r2SCAN+D3(BJ) gives Sn3SeS5 [P3m1] (+1.5% biaxial strain in the (0001) plane) a unit cell dimension a of 3.742 Å, a c of 17.77 Å, a ρ of 4.586 g/cc, an average nearest-neighbor distance of 2.604 Å, a shortest Se–X distance (X in the first shell) of 2.684 Å and a maximum distance from Se to its first-shell neighbors of 2.684 Å.
r2SCAN+D3(BJ)-ATM predicts that monoclinic As₃PS₆ [P2₁] has an E_form of -0.24 eV/atom.
rev-vdW-DF2 gives tetragonal intermetallic YHfCu₄ [P4/mmm] a theoretical E_gap of 0.00 eV.
BLYP+U gives orthorhombic beryllium zinc selenide BeZn₂Se₃ [Imm2] (in the unit cell of BeZn₂S₃) a low-frequency dielectric constant of 8.6.
DFT (r2SCAN) predicts that MgGa2GeN4 [I-42m] has an average electron effective mass of 0.21 mₑ.
r2SCAN+D3(BJ) predicts that Na4PdPtSe4 [Cm] has a mean high-frequency relative permittivity of 6.977 and a n∞ (orientational average) of 2.641.
DFT (PBEsol) gives LaSc2InN4 [Pmmm] (on the lattice of YSc2InN4) a density of electronic states g(E) within roughly 0.2 eV on either side of the Fermi level of 0.133 states/eV per atom.
DD-r2SCANH predicts that 33R-SiC [R3m] (-1% equibiaxial strain in (112̄0)) has a theoretical lowest direct band-gap energy E_dir of 4.414 eV. Experimentally, unstrained SiC (3C, F-43m) has a smallest direct gap of 6.0 eV (298 K).
DFT (r2SCAN) gives SrCaCoAl [Cm] a density of electronic states g(E) within roughly 0.4 eV on either side of the Fermi level of 0.837 states/eV per atom and a highest phonon frequency at q = 0 for the cell used in the calculation of 328.1 cm-1.
DFT (r2SCAN) gives tetragonal GeSiC₂ [P4̄m2] (under 2.5 GPa) a volume of 11.0 Å³ per atom.
DFT (r2SCAN) predicts that tetragonal calcium lead molybdenum oxide CaPbMo₂O₈ [I4̄] (remark: doubtful: it includes the strain energy of another functional's geometry) has an E_form of -2.42 eV/atom.
DFT-LDA gives tetragonal GaAlNP [P4̄m2] a density of electronic states g(E) within roughly 0.2 eV on either side of the Fermi level of 0.092 states/eV per atom.
SCAN+rVV10 gives Ba4H4ICl3 [I4mm] an average electron effective mass of 0.53 mₑ.
DFT (r2SCAN) gives tetragonal SrHfO₃ [I4/mcm] (-1.5% equibiaxial strain in (110)) a theoretical lowest direct band-gap energy E_dir of 4.707 eV. When SrHfO3 (Pnma) is measured, the band gap is 6.1 eV (film, spectroscopic ellipsometry).
HSEsol predicts that IrPt [Pmma] (remark: doubtful) has a mean carrier speed at the Fermi energy of 4.099 10⁵ m/s.
HSE03+SOC predicts that rhombohedral NaSrCaInBr₆ [R3] has a theoretical E_gap of 4.04 eV.
DFT (r2SCAN) predicts that rhombohedral In₃Ga₂AsSb₄ [R3m] has an E_form of -0.25 eV/atom.
DFT (PBEsol) predicts that tetragonal intermetallic YTi₂Rh₃ [P4/mmm] has an E_form of -0.76 eV/atom.
DFT (r2SCAN) predicts that ScAlN2 [P4/mmm] (at 6 GPa) has a lowest optical phonon frequency at Γ (imaginary shown as negative) of 190.8 cm-1.
OFR2 predicts that monoclinic magnesium zinc cadmium telluride Mg₂ZnCdTe₄ [Pm] (-2.4% equibiaxial strain in (001)) has a theoretical lowest direct band-gap energy E_dir of 1.804 eV.
DFT (PBEsol) gives orthorhombic Cu₂HgSiSe₂Te₂ [Fmm2] an E_form of -0.16 eV/atom.
DFT (PBEsol) predicts that rhombohedral scandium nitride Sc₃N₂ [R3̄m] (remark: without LO-TO splitting) has an ω_max(Γ) of 528 cm-1.
hybrid DFT (HSE06) gives monoclinic cesium silver aluminum fluoride CsAgAlF₆ [C2] (remark: without LO-TO splitting) an ω_max(Γ) of 617 cm-1.
BEEF-vdW gives orthorhombic CuAsSe [Pnma] a volume of 22.9 Å³ per atom. Experiment gives CuAsSe (Pbcn) a volume of 21.29 Å³/atom (diffraction).